Task: estimate the RPBE result for a sheet of InCr2FeO4Cl4 (remark: not the ground state; doubtful: it includes the strain energy of another functional's geometry).
Answer: mixing energy relative to isostructural InCr3O4Cl4 and InFe3O4Cl4 sheets 5.559 meV per atom

Q: What does PBEsol give for a (001) film of PtNi2 (about 12 Å thick ({110} on the underlying cubic axes), with Cu for the outermost Ni)?
A: The average DOS within approximately ±0.2 eV of the Fermi level is 1.297 states/eV per atom, the near-E_F spin polarization is -58.92 % and the maximum local spin moment is 0.690 μB.

Task: estimate the PBE result for rock-salt InSe(110) (film 10.5 angstroms in thickness).
Answer: average nearest-neighbour interatomic distance 2.855 Å, film thickness (nucleus to nucleus) 8.403 Å and minimum atomic pair distance r_min 2.748 Å

Measurements on Cd0.5Zn0.5S0.5Se0.5 (wurtzite, P63mc) find a band gap of 2.45 eV (film, 300 K, optical transmission).
Task: estimate the HSE06 result for As substituting for S (next to 3 Cd and 1 Zn) in CdZnSSe (P3m1) (1 in 8) (remark: doubtful).
Answer: computed largest energy gap near the Fermi level 1.425 eV, total spin moment per cell 0.000 μB and maximum local spin moment 0.000 μB

Q: What does SCAN give for a Cu_Hf center (site 1 of 2) in ordered Hf0.75Zr0.25O2 (I-42m) (substitution level 1/6)?
A: The computed largest energy gap near the Fermi level is 3.625 eV and the computed E_LUMO − E_HOMO is 0.286 eV.

Task: estimate the PET-OMat-S (machine-learned potential) result for ordered PbSn2S1.5Se1.5 (Pm).
Answer: bulk modulus B 36 GPa

Q: What does r²SCAN give for a neutral V_Ga center (site 6 of 8) in ordered GaP0.375As0.375Sb0.25 (Pm) (32-atom host supercell)?
A: The mean radial displacement of the defect's first coordination shell (positive outward) is -0.240 Å and the maximum host-atom displacement Δr_max is 0.531 Å.

Task: estimate the LDA result for a neutral Li_i center in schafarzikite-type ZnSb2O4 (28-atom host supercell) (remark: doubtful).
Answer: total spin moment per cell 0.000 μB and maximum local spin moment 0.000 μB

As measured, Al0.75Ga0.25N (alloy, wurtzite, P63mc) has a band gap of 5.25 eV (film, 300 K, deep-UV photoluminescence).
Q: What does HSE06 give for ordered Al0.75Ga0.25N (P3m1)?
A: The computed largest energy gap near the Fermi level is 4.461 eV and the computed E_LUMO − E_HOMO is 4.461 eV.

Q: What does PBE0 give for a 2D slab of Pt3S2Se4 (C2/m) (layer count 2)?
A: The EA is 4.2 eV.

Task: estimate the PBE result for rock-salt HfN(001) (Fm-3m) (film 11.2 angstroms in thickness).
Answer: average DOS within approximately ±0.2 eV of the Fermi level 0.311 states/eV per atom

Q: What does PBE give for ordered Hf0.25Zr0.75(0001) (P63/mmc) (film 10.2 angstroms in thickness)?
A: The work function φ is 3.7 eV.